Computed values

SnHfNi2O6 in R3 / r2SCAN+U / volume: 11.1 Å³ per atom
C12H8Cl2N2 in P2_1/c / r2SCAN+rVV10 / volume: 10.9 Å³ per atom [experiment: volume 11.27 Å³/atom (298 K, diffraction)]
CaScRuO6 in P-31c / r2SCAN / volume: 12.9 Å³ per atom
InScLa2O6 in P2_1/c / r2SCAN / volume: 13.7 Å³ per atom
Ga2Pt4MgLa in R-3m / r2SCAN / volume: 17.9 Å³ per atom
CuSrAs2 in P4/nmm / r2SCAN / volume: 21.7 Å³ per atom
KAuF6 in R-3m / r2SCAN / volume: 15.1 Å³ per atom [experiment: volume 14.83 Å³/atom (diffraction)]
LiPbPuBr6 in P-31c / r2SCAN+rVV10 / volume: 31.8 Å³ per atom
HfY2Se5 in Pnma / r2SCAN / volume: 23.3 Å³ per atom
Pt7Ca3B2 in R-3m / r2SCAN / volume: 16.5 Å³ per atom
MgBaRb2F6 in P2_1/c / r2SCAN / volume: 17.9 Å³ per atom
MgPt4Ga2Al in R-3m / r2SCAN / volume: 15.1 Å³ per atom
NiY8Se3S4 in R-3m / r2SCAN / volume: 22.5 Å³ per atom
K2Co3(SO4)3(OH)2·2H2O in Cmc21 / r2SCAN+U / volume: 11.0 Å³ per atom [experiment: volume 10.96 Å³/atom (173 K, diffraction)]
Ti4C3 in R-3m / r2SCAN / volume: 11.5 Å³ per atom
Ba2NpAmO6 in C2/m / r2SCAN+U / volume: 17.0 Å³ per atom
InAu2AgSr in I-4m2 / r2SCAN / volume: 23.7 Å³ per atom
PtPdRh6 in P4/mmm / r2SCAN / volume: 14.1 Å³ per atom
ZrRh6Ga5 in Cmmm / r2SCAN / volume: 14.2 Å³ per atom
TaWCrMn in F-43m / r2SCAN / volume: 13.8 Å³ per atom
BaInSn in P63/mmc / r2SCAN / volume: 35.0 Å³ per atom
K2Mn(SO4)2·4H2O in P-1 / r2SCAN+U / volume: 11.3 Å³ per atom [experiment: K2MnH8S2O12 (C2/c): volume 11.36 Å³/atom (diffraction)]
Y5Co2Ga in I4/mcm / r2SCAN / volume: 24.1 Å³ per atom
Ir6FeCr in P4/mmm / r2SCAN / volume: 13.8 Å³ per atom